Calculated properties

Formula; Space group; Case; observed; Functional; Result
germanium monophosphide; F-43m, No. 216; -; GeP (C2/m): volume = 20.75 Å³/atom (90 K, diffraction); r²SCAN+rVV10; volume 22 Å³ per atom
Lu6O12W; R-3, No. 148; -; -; r2SCAN meta-GGA; formation energy -3.6 eV per atom
Mn2TeO6; P312; -; -; r2SCAN meta-GGA; formation energy -1.6 eV per atom
CoRuSbO6; P42nm; -; -; r²SCAN+U; density 6.39 g/cm³
Ca3F4Mn2N2; Immm, No. 71; -; -; r2SCAN meta-GGA; net magnetic moment 0.0 μB per atom
Bi2VO5; I4mm; -; -; r²SCAN+rVV10; "density 8.26 g/cm³; energy above competing phases 81 meV/atom; cohesive energy 4.87 eV/atom"
half-Heusler GeNiTi; F-43m, No. 216; -; -; Slack's formula on r²SCAN's elastic constants; lattice thermal conductivity at 300 K by Slack's formula 41.6 W/(m K)
LaH2I; P-3m1; -; -; r²SCAN+rVV10; volume 21 Å³ per atom
β-Sn; I41/amd; no spin; "Sn (I41/amd): cohesive energy = 303 kJ/mol (atomisation enthalpy); Sn (white tin (β, body-centred tetragonal), I41/amd): density = 7.3 g/cm³"; r²SCAN+rVV10; "density 7.26 g/cm³; cohesive energy 3.39 eV/atom; states at Fermi level 0.429 per eV per atom"
Cu3Rh2Sr; P6/mmm, No. 191; -; -; r2SCAN meta-GGA; volume 16 Å³ per atom
BaCo2(AsO4)2; P-1; -; BaCo2(AsO4)2 (R-3): ordered moment = 2.5 μB (single crystal, for Co, 1.8 K, VSM); DFT (PBE); "largest atomic moment 2.48 μB; magnetisation 0.00 T; lead of parallel spins over the best other order -14 meV per magnetic atom"
Fe2O6Zn3; R3m, No. 160; -; -; r²SCAN+U; net magnetic moment 0.0 μB per atom
SbSe2Tl; R-3m, No. 166; -; SbSe2Tl (Cmmm): volume = 28.21 Å³/atom (diffraction); r2SCAN meta-GGA; volume 29 Å³ per atom
LuMo2Si2; I4/mmm, No. 139; -; -; DFT (PBE); volume 17 Å³ per atom
TeSeO4; Ima2; -; -; r2SCAN meta-GGA; net magnetic moment 0.0 μB per atom
CsReCl4; I4/mcm; -; -; HSE06 hybrid DFT; computed band gap 3.4 eV
GaRe2; I4/mmm, No. 139; -; -; DFT (PBE); "shear modulus 108 GPa; Young's modulus 284 GPa"
monoclinic perovskite bismuth manganese trioxide; C2/c, No. 15; -; -; derived from a Pourbaix diagram (r²SCAN+U, with tabulated energies of ions and oxides); largest driving force per Mn atom to decompose in water at pH 0 from 1.23 to 1.8 V 2.17 eV
HgNi2O5Sr2; P-3m1, No. 164; -; -; r²SCAN+U; net magnetic moment 0.0 μB per atom
AsKMn4Se3; Amm2, No. 38; -; -; r²SCAN+rVV10; "density 4.01 g/cm³; cohesive energy 3.75 eV/atom"
lithium perchlorate; R-3, No. 148; -; LiClO4 (Pnma): density = 2.43 g/cm³ (given as specific gravity); r²SCAN+rVV10; "density 2.10 g/cm³; energy above competing phases 82 meV/atom; cohesive energy 3.06 eV/atom"
BeF4LiRb; P31c, No. 159; -; -; r2SCAN meta-GGA; "density 2.93 g/cm³; energy above competing phases -5 meV/atom; cohesive energy 4.71 eV/atom"
MgMnTe2; Imm2, No. 44; -; -; r²SCAN+rVV10; volume 25 Å³ per atom
ClCu4NbS4; C2, No. 5; -; -; r²SCAN, on the structure from r²SCAN+rVV10, of the electrons alone, at long wavelengths; "refractive index in r2SCAN 2.520; birefringence in r2SCAN 0.210"
Ca2Mn3O8; R-3m, No. 166; transition: Curie; Ca2Mn3O8 (C2/m): Curie-Weiss temperature = -150.5 K (by magnetic susceptibility, on a polycrystal); r²SCAN fit to orders; Curie-Weiss temperature by the fit to orders 58 K
BrF6TeTl; R3m, No. 160; -; -; r²SCAN+rVV10; "density 5.15 g/cm³; energy above competing phases 122 meV/atom; cohesive energy 3.15 eV/atom"
KNi4SeTe2; P4/mmm, No. 123; -; -; r2SCAN meta-GGA; formation energy -0.3 eV per atom
Cs2Li3Mn3O8; F222; -; -; r²SCAN+U; "density 2.97 g/cm³; energy above competing phases 378 meV/atom"
Ag4Mn; P-3m1, No. 164; -; -; DFT (PBE); net magnetic moment 0.0 μB per atom
Cd5Ni2O8; Immm, No. 71; -; -; r2SCAN meta-GGA; volume 13 Å³ per atom
BrNbSe; P21/m, No. 11; -; -; r²SCAN+rVV10; volume 24 Å³ per atom
ordered TaSe0.5S1.5; P-6m2, No. 187; -; -; r²SCAN+rVV10; volume 20 Å³ per atom